Computed values

Formula & Symmetry & Case & Theory & Remark & Result & experiment \\
\hline
Pb4STe3 & C2/m & - & DFT-LDA & doubtful: it includes the strain energy of another functional's geometry & enthalpy of formation -0.38 eV/atom & - \\
Ga$_{2}$BaSi$_{2}$ & P$\bar{3}$m1 & in the BaAl$_{2}$Si$_{2}$ lattice & DFT (r2SCAN) & - & mean density of states in a window of roughly ±0.2 eV centred on E$_{F}$ 0.180 states/eV per atom; intraband plasma frequency ω$_{p}$ (isotropic average) 2.437 eV; ab-plane unscreened plasma frequency 2.670 eV; Drude ħω_p (c-axis component) 1.888 eV; direction-averaged ρλ 50.21 10⁻¹⁶ Ω m²; basal-plane ρλ 44.51 10⁻¹⁶ Ω m² & - \\
Ga$_{2}$B$_{4}$As$_{3}$N$_{3}$ & P3m1 & - & DFT (PBEsol) & - & frequency of the lowest Γ-point optical mode (negative values denote imaginary frequencies) -29.10 cm^-1 & - \\
wurtzite BeO & P63mc & +1% biaxial strain in the (10-10) plane & GLLB-SC & - & calculated minimum direct band gap 11.10 eV & unstrained BeO (wurtzite, P63mc): band gap 10.5 eV (approximate value) \\
GeSi7C8 & P-4m2 & - & DFT (r2SCAN) & - & volume per atom 10.5 Å³/atom & - \\
AlGa$_{3}$N$_{2}$As$_{2}$ & Cm & - & DFT (PBEsol) & without LO-TO splitting & maximum zone-center phonon frequency (no LO-TO splitting) 549 cm^-1 & - \\
FeCo & R$\bar{3}$m & - & EAM (force field) & - & volume per atom 11.4 Å³/atom & FeCo (Pm-3m): volume 11.66 Å³/atom (diffraction) \\
Cs$_{3}$ClBr$_{2}$ & P$\bar{3}$m1 & - & MACE-MPA-0 (machine-learned potential) & - & elastic tensor component C$_{44}$ 7.03 GPa; ν$_{VRH}$ 0.312; longitudinal wave speed c$_{L}$ in a polycrystal 2.261 km/s; transverse acoustic velocity v$_{T}$ in polycrystalline form 1.183 km/s; Debye temperature (elastic) 108.8 K & - \\
Ga$_{2}$AuAgSe$_{4}$ & P2/m & - & hybrid DFT (HSE06) & - & calculated band-gap energy 3.05 eV & - \\
Al$_{5}$Nb & Amm2 & - & PET-OMAD-S (machine-learned potential) & without LO-TO splitting & maximum zone-center phonon frequency (no LO-TO splitting) 368 cm^-1 & - \\
Hg2SeS & P1 & - & r²SCAN+D3(BJ) & - & average electron effective mass 0.60 m0 & - \\
CsPH$_{2}$ & Imm2 & - & DFT (r2SCAN) & - & calculated minimum direct band gap 2.346 eV & - \\
AgSbO$_{2}$ & Pnma & - & DFT (PBEsol) & - & volume per atom 16.5 Å³/atom & - \\
CuPt$_{4}$ & I4/mmm & - & hybrid DFT (HSE06) & - & enthalpy of formation -0.07 eV/atom & - \\
VZn2Ga & P4/mmm & - & BLYP & - & mean density of states in a window of roughly ±0.2 eV centred on E$_{F}$ 0.354 states/eV per atom; average electron speed at the Fermi level 4.191 10⁵ m/s & - \\
SnZnCu$_{2}$S$_{2}$Se$_{2}$ & Fmm2 & - & DFT (PBEsol) & - & frequency of the lowest Γ-point optical mode (negative values denote imaginary frequencies) 60.61 cm^-1; κ$_{l}$,avg (300 K) 8.511 W/m-K; average κ$_{L}$ at 300 K (isotopically pure) 8.655 W/m-K & - \\
La4Mg3Ga & R-3m & - & DFT (r2SCAN) & without LO-TO splitting & maximum zone-center phonon frequency (no LO-TO splitting) 206 cm^-1 & - \\
PdSi2 & Fm-3m & - & DFT (PBEsol) & - & frequency of the lowest Γ-point optical mode (negative values denote imaginary frequencies) 249.2 cm^-1 & - \\
ZrHfSe$_{2}$Te$_{2}$ & P$\bar{3}$m1 & - & HSE06+D3(BJ) & - & elastic tensor component C$_{33}$ 66.01 GPa; elastic tensor component C$_{44}$ 23.11 GPa; ν$_{VRH}$ 0.187 & - \\
SrSiF$_{6}$ & R$\bar{3}$ & - & DFT (PBEsol) & - & static k value 4.4 & - \\
ZnBaH$_{2}$O$_{2}$At$_{2}$ & Cm & - & hybrid DFT (HSE06) & - & enthalpy of formation -1.52 eV/atom & - \\
PtPd2Mg & P4/mmm & - & PET-OMAD-S (machine-learned potential) & - & volume per atom 14.9 Å³/atom & - \\
Mg$_{2}$SnRb$_{2}$Te$_{4}$ & C2/m & - & DFT (PBEsol) & without LO-TO splitting & maximum zone-center phonon frequency (no LO-TO splitting) 288 cm^-1 & - \\
Ga$_{2}$CoSe$_{4}$ & I$\bar{4}$2m & (001) in-plane biaxial strain of -0.75% & TASK & - & largest local spin magnetic moment μ$_{spin}$ 2.491 μ_B & - \\